BaPd2P4 (I4/mmm): theory against experiment

Lattice constant c
- calculated, DFT-r2SCAN: 5.963 Å
- experiment: 5.936 Å (single crystal, single-crystal X-ray diffraction)

Lattice constant a
- calculated, DFT-r2SCAN: 6.844 Å
- experiment: 6.831 Å (single crystal, single-crystal X-ray diffraction)